Crystal & Symmetry & System & experimental value & Functional & Remark & Result \\
\hline
Li2PdH4 & I4/mmm & - & - & PBE & - & lowest ω_opt(Γ) (< 0 if imaginary) 207.6 1/cm \\
CuScSi2O6 & C2/c & - & - & PBE & - & reciprocal of the direction-averaged inverse hole effective mass 3.040 m_e \\
PtZr & Pm-3m & - & PtZr (Cmcm): formation enthalpy -190 kJ/mol & PBEsol & - & heat of formation -0.91 eV/atom \\
GeCTe4 & C2 & at 2 GPa & - & PBE & - & density 5.793 g/cm^3; nearest-neighbor distance averaged over all atoms 2.306 Å; minimum first-shell coordination distance d_min of Ge 2.628 Å; d_max from Ge to its first coordination shell 2.789 Å; change in cell volume -20.10 % \\
VGe3 & Pm-3n & +0.8% uniaxial strain along [111] & - & SCAN & - & density of electronic states g(E) within roughly 0.2 eV on either side of the Fermi level 0.513 states/eV per atom; spin polarization near the Fermi level -5.62 %; maximum spin magnetic moment on a single atom 1.842 μ_B \\
MgCdZn3O5 & R3m & - & - & LDA & - & theoretical energy gap 0.39 eV \\
Pb4Se3Te & C2/m & -0.75% biaxial strain in the (100) plane & - & PET-MAD-S 1.6 (machine-learned potential) & - & strain energy 0.523 meV atom⁻¹; ⟨σ_∥⟩ (tension positive) -0.373 GPa \\
CuSnAl2S5 & P3m1 & at 8 GPa & - & rev-vdW-DF2 & - & change in cell volume -10.18 % \\
FeOCl & P2/c & -0.5% uniaxial strain along [100] & - & LDA & - & magnetic moment 0.00 μB/atom \\
HfSiC2 & R3m & -1% biaxial strain in the (0001) plane & - & HSE06@PBE & - & theoretical E_g^dir 2.073 eV \\
TiVO3 & R3c & - & - & PBE & - & volume 10.3 Å³/atom \\
B4N2AsP & P1 & +2% uniaxial strain along [001], other dimensions held & - & PBE & - & density of electronic states g(E) within roughly 0.2 eV on either side of the Fermi level 0.135 states/eV per atom; strain energy 5.289 meV atom⁻¹; σ (uniaxial, tension positive) 7.943 GPa \\
NaMgSb & P4/nmm & - & - & AM05 & - & C33 51.17 GPa; C44 13.01 GPa; ν_VRH 0.258; longitudinal wave speed c_L in a polycrystal 3.797 km s⁻¹; shear sound speed (polycrystalline) 2.169 km s⁻¹; Debye temperature from elastic constants 238.0 K \\
graphane (CH) & P-3m1 & - & - & r2SCAN+rVV10 & - & C33 31.01 GPa; C44 6.14 GPa; ν_VRH 0.171 \\
SnSiO4 & Pmn2_1 & -1.2% biaxial strain in the (001) plane & - & PBE & - & strain energy 3.473 meV atom⁻¹; ⟨σ_∥⟩ (tension positive) -4.378 GPa \\
GaAlNP & Pm & - & - & PET-OMat-S (machine-learned potential) & - & Debye temperature from elastic constants 513.8 K \\
YV2Fe5Co5 & Imm2 & - & - & PBE & - & maximum spin magnetic moment on a single atom 2.010 μ_B \\
L11 NiCu & - & - & - & PBEsol & without LO-TO splitting & highest optical phonon frequency at Γ 298 1/cm \\
TiMoN2 & R-3m & - & - & PBE & - & lattice constant a 3.006 Å; cell length c 15.07 Å; density 7.258 g/cm^3; nearest-neighbor distance averaged over all atoms 2.122 Å \\
La2Al3In & Pmm2 & +1% biaxial strain in the (001) plane & - & PET-OMAD-S (machine-learned potential) & - & strain energy 1.422 meV atom⁻¹; ⟨σ_∥⟩ (tension positive) 0.905 GPa \\
Ti2Si3C5 & P3m1 & +2.4% uniaxial strain along [1-100], other dimensions held & - & MACE-MPA-0 (machine-learned potential) & - & strain energy 6.759 meV atom⁻¹; σ (uniaxial, tension positive) 7.580 GPa \\
4H-SiC & P63mc & - & SiC (R3m): volume 10.33 Å³/atom (diffraction) & PBE & - & volume 10.5 Å³/atom \\
cesium hexaiodostannate & Fm-3m & -1% biaxial strain in the (110) plane & - & MACE-MPA-0 (machine-learned potential) & - & strain energy 0.447 meV atom⁻¹; ⟨σ_∥⟩ (tension positive) -0.148 GPa \\
B2 cesium iodide & - & - & C44 6.29 GPa (CsCl type, single crystal, 298 K, adiabatic), Poisson's ratio 0.26 (CsCl type), longitudinal speed of sound 2.212 km/s (CsCl structure, polycrystal, derived from elastic constants and density, VRH average), transverse speed of sound 1.267 km/s (CsCl structure, polycrystal, derived from elastic constants and density, VRH average), Debye temperature 127 K (CsCl type, 298 K) & PBE & - & C44 4.04 GPa; ν_VRH 0.266; longitudinal wave speed c_L in a polycrystal 2.013 km s⁻¹; shear sound speed (polycrystalline) 1.136 km s⁻¹; Debye temperature from elastic constants 101.5 K \\
FePtNi6 & P4/mmm & +3% uniaxial strain along [110] & - & EAM (force field) & - & strain energy 4.638 meV atom⁻¹; σ (uniaxial, tension positive) 4.004 GPa \\
CdGeAs2 & Aem2 & - & - & PBEsol & - & volume 25.2 Å³/atom \\
NbCr4C5 & R-3m & - & - & PET-OMat-S (machine-learned potential) & - & volume 9.1 Å³/atom \\
CdSnSe2 & P4/nmm & - & - & r²SCAN & - & density of electronic states g(E) within roughly 0.2 eV on either side of the Fermi level 0.215 states/eV per atom \\
Ge3Si5 & Amm2 & +2% biaxial strain in the (100) plane & - & PBE & - & strain energy 9.492 meV atom⁻¹; ⟨σ_∥⟩ (tension positive) 3.417 GPa \\
Li2La2GaSi2 & Cmc2_1 & - & - & PET-OMat-S (machine-learned potential) & - & G_VRH 38.23 GPa; isotropic Young's modulus in the Voigt–Reuss–Hill (VRH) scheme 93.41 GPa; ν_VRH 0.222; longitudinal wave speed c_L in a polycrystal 4.842 km s⁻¹; shear sound speed (polycrystalline) 2.896 km s⁻¹; Debye temperature from elastic constants 341.9 K \\
Mo2SeTe3 & P-6m2 & -1% biaxial strain in the (0001) plane & - & PBE0@PBE & - & theoretical E_g^dir 1.747 eV \\
hafnium germanate & C2/m & - & - & rSCAN & doubtful: it includes the strain energy of another functional's geometry & heat of formation -2.79 eV/atom \\